Computed values

Q: What does rev-vdW-DF2 give for W4S3Se4Te [#156] (at 1 GPa)?
A: The theoretical minimum direct energy gap is 0.643 eV.

Task: estimate the r2SCAN meta-GGA result for AlGaAsSb [#160].
Answer: theoretical minimum direct energy gap 0.864 eV

Task: estimate the r2SCAN meta-GGA result for Ge2SeTe [Cm].
Answer: theoretical minimum direct energy gap 0.753 eV

Q: What does PBE0@PBE give for Sn2ZnCdO6 [#146] (-0.75% biaxial strain in the (10-10) plane)?
A: The theoretical minimum direct energy gap is 3.914 eV.

Task: estimate the HSE06@PBE result for TaKF6 [#132] (on the lattice of KBiF6).
Answer: theoretical minimum direct energy gap 8.979 eV

Task: estimate the DFT (PBE) result for cubic Si3N4.
Answer: theoretical minimum direct energy gap 3.402 eV
As measured, it has a band gap of 4.8 eV (c (cubic)).

Task: estimate the DFT (PBEsol) result for Pb3S2Se [I4/mmm] (remark: doubtful: the gap is so narrow that the bands may be crossed or inverted).
Answer: theoretical minimum direct energy gap 0.090 eV

Task: estimate the HSE06@PBE result for Hf4SO7 [#1].
Answer: theoretical minimum direct energy gap 4.932 eV

Task: estimate the HSE06 hybrid DFT result for InAlSb2 [P3m1] (+1% uniaxial strain along [11-20]).
Answer: theoretical minimum direct energy gap 0.876 eV

Q: What does DFT (PBE) give for AlBN2 [#156] (at 16 GPa)?
A: The theoretical minimum direct energy gap is 5.460 eV.

Q: What does HSE06@PBE give for ZrBr4 [#13] (on the lattice of ZrCl4)?
A: The theoretical minimum direct energy gap is 3.679 eV.

Task: estimate the DFT (PBEsol) result for Sn2Si [#44] (at 4 GPa).
Answer: theoretical minimum direct energy gap 0.391 eV

Task: estimate the GW (G₀W₀@PBE) result for carobbiite (KF).
Answer: theoretical minimum direct energy gap 9.849 eV
When it is measured, the band gap is 10.8 eV.

Task: estimate the revPBE result for Al3PAs2 [P3m1].
Answer: theoretical minimum direct energy gap 2.050 eV

Q: What does HSE06@PBE give for a two-dimensional (2D) nanosheet of MoWO6 (+1.6% biaxial strain in its plane)?
A: The theoretical minimum direct energy gap is 4.324 eV.

Q: What does HSE06@PBE give for a two-dimensional (2D) nanosheet of MoWS2Se2?
A: The theoretical minimum direct energy gap is 2.106 eV.

Task: estimate the DFT (PBE) result for Nb2LiNaO6 [#146] (+3% shear strain between [0001] and [11-20]).
Answer: theoretical minimum direct energy gap 4.020 eV

Task: estimate the HSEsol result for GaAl3O6 [#146] (at 12 GPa).
Answer: theoretical minimum direct energy gap 7.255 eV
As measured, GaAl3O6 (alloy, R-3c) has a band gap of 7.88 eV (film, XPS energy-loss onset).

Q: What does DFT (PBE) give for HgPbSSe [#156] (at 2 GPa)?
A: The theoretical minimum direct energy gap is 0.281 eV.

Task: estimate the GLLB-SC result for ZrSi2O6 [#21].
Answer: theoretical minimum direct energy gap 9.141 eV

Q: What does LDA (VWN) give for MoWTe4 [#164]?
A: The theoretical minimum direct energy gap is 0.890 eV.

Task: estimate the vdW-DF-cx result for Ag2CO3 [#12].
Answer: theoretical minimum direct energy gap 0.284 eV

Q: What does HSE06 hybrid DFT give for TiZr2HfO8 [#21]?
A: The theoretical minimum direct energy gap is 4.593 eV.

Q: What does GW (G₀W₀@PBE) give for Ge2N2O [#36]?
A: The theoretical minimum direct energy gap is 4.606 eV.

Task: estimate the HSE06@PBE result for wurtzite BeS.
Answer: theoretical minimum direct energy gap 6.214 eV

Task: estimate the PBE0 result for Ge7Si [#156].
Answer: theoretical minimum direct energy gap 1.218 eV

Task: estimate the HSE03 result for Al2In3P5 [#119] (+2% biaxial strain in the (001) plane).
Answer: theoretical minimum direct energy gap 1.814 eV
Experimentally, Al2In3P5 (alloy, P63mc) has a band gap of 2.23 eV (nanostructure, 300 K, photoluminescence).

Task: estimate the HSE06 hybrid DFT result for a two-dimensional (2D) nanosheet of HfSe2 (+1% biaxial strain in its plane).
Answer: theoretical minimum direct energy gap 2.278 eV

Task: estimate the HSE06 hybrid DFT result for a two-dimensional (2D) nanosheet of ScTeCl.
Answer: theoretical minimum direct energy gap 3.063 eV

Task: estimate the r2SCAN meta-GGA result for thortveitite-type Y2Si2O7.
Answer: theoretical minimum direct energy gap 5.443 eV

Q: What does HSE06@PBE give for GaInS2 [#186]?
A: The theoretical minimum direct energy gap is 1.780 eV.

Task: estimate the HSE03 result for ilmenite-type ZnSiO3 [#148].
Answer: theoretical minimum direct energy gap 5.810 eV